DFT results

DFT-r2SCAN predicts that PtIrNi2Al4 (Pmm2) has an electron-phonon coupling constant λ of 0.284 and a mean free path of electrons at 300 K of 16.22 nm.

DFT-r2SCAN gives MoAlB4 (Immm) an electron-phonon coupling constant λ of 0.658 and a mean free path of electrons at 300 K of 4.675 nm.

DFT-r2SCAN gives RuSi (ruthenium monosilicide) (Pnma) an electron-phonon coupling constant λ of 0.388 and a mean free path of electrons at 300 K of 4.142 nm.

DFT-r2SCAN predicts that PtSbSe (Pmn2₁) has an electron-phonon coupling constant λ of 0.531 and a mean free path of electrons at 300 K of 5.451 nm.

DFT-PBEsol predicts that TaNiB (Cmcm) has an electron-phonon coupling constant λ of 0.248 and a mean free path of electrons at 300 K of 9.364 nm.

DFT-PBEsol predicts that Pt₃Pd (Cmmm) (fixed Pt₃Cu cell) has an electron-phonon coupling constant λ of 0.383 and a mean free path of electrons at 300 K of 7.166 nm.

DFT-r2SCAN predicts that MgNiZn (Imma) has an electron-phonon coupling constant λ of 0.213 and a mean free path of electrons at 300 K of 15.55 nm.

DFT-r2SCAN predicts that HfZrMo₂Si₂ (Cm) has an electron-phonon coupling constant λ of 0.246 and a mean free path of electrons at 300 K of 6.215 nm.

DFT-r2SCAN predicts that Zr₆AgIn (Pm3̄) has an electron-phonon coupling constant λ of 0.510 and a mean free path of electrons at 300 K of 3.983 nm.

DFT-r2SCAN predicts that TiAgCu4 (F-43m) has an electron-phonon coupling constant λ of 0.699 and a mean free path of electrons at 300 K of 2.220 nm.

DFT-PBEsol predicts that Sc3MgO (Pm-3m) (on the lattice of Sc3ZnO) has an electron-phonon coupling constant λ of 0.175 and a mean free path of electrons at 300 K of 10.35 nm.

DFT-r2SCAN gives W₃V (Fm3̄m) an electron-phonon coupling constant λ of 0.186 and a mean free path of electrons at 300 K of 22.85 nm.

DFT-r2SCAN predicts that ZrNbMoPd (F4̄3m) has an electron-phonon coupling constant λ of 0.443 and a mean free path of electrons at 300 K of 4.119 nm.

Experiment gives unstrained OsB2 (Pmmn) an electron–phonon coupling constant of 0.5 (by McMillan's formula, inverted McMillan formula). DFT-r2SCAN gives orthorhombic osmium diboride (+2% (001) biaxial strain, out-of-plane dimension fixed) an electron-phonon coupling constant λ of 0.559 and a mean free path of electrons at 300 K of 5.596 nm.

DFT-PBEsol gives Ga₃AlN₂P₂ (P3m1) (+1.5% axial strain in the [112̄0] direction) (remark: doubtful) an electron-phonon coupling constant λ of 0.176 and a mean free path of electrons at 300 K of 24.11 nm.

DFT-r2SCAN predicts that TiAl₂ (Cmcm) has an electron-phonon coupling constant λ of 0.469 and a mean free path of electrons at 300 K of 4.856 nm.